Calculated properties

At the revPBE+D3(BJ) level, cubic CdTe (-1% uniaxial strain parallel to [111]) shows a mean electron mass of 0.07 m_e. In the lab, unstrained CdTe (F-43m) shows an electron mass of 0.093 m_e (conduction band edge).

According to GGA-PBE, rock-salt PbTe has a volume of 35 Å³/atom. When PbTe (Fm-3m) is measured, the volume is 29.18 Å³/atom (diffraction).

At the LAK level, YScInN₃ in P3m1 shows a volume of 13 Å³/atom.

At the GGA-PBEsol level, PdAuSnSb in P3m1 shows an energy of formation of -0.3 eV/atom.

At the GGA-PBEsol level, damiaoite (PtIn₂) (remark: doubtful) shows an electron-phonon coupling constant λ of 0.322.

According to GGA-PBEsol, delafossite AgInO₂ in R3̄m (under biaxial strain of +3% in the (0001) plane) has a transverse speed of sound in a polycrystal of 2.102 km/s and an elastic Debye temperature of 284.7 K.

At the GGA-PBE level, CaCN₂ in R3̄m (at a pressure of 6 GPa) shows a hole mass (harmonic mean over directions) of 0.805 m_e.

According to r²SCAN, TiTaCN in P4/mmm has an energy of formation of -1.2 eV/atom.